Calculated properties

Crystal, Space group, measured, Theory, Result
PbF2, P-62c, "PbF2 (Fm-3m): band gap 5.84 eV (298 K, reflectance)", G0W0 with spin-orbit coupling, theoretical band gap 6.0 eV
Ba₂FeO₃ (barium iron oxide), P1, -, r2SCAN+U, net magnetic moment μ 0.3 μ_B/atom
Li3EuBi2, P-3m1, -, DFT-PBEsol, f-electron excitation energy to the unoccupied bands in the Hubbard-I approximation 0.6 eV
Tl₂Np₂O₇ (thallium neptunium oxide), C2/m, -, DFT-r2SCAN, net magnetic moment μ 0.0 μ_B/atom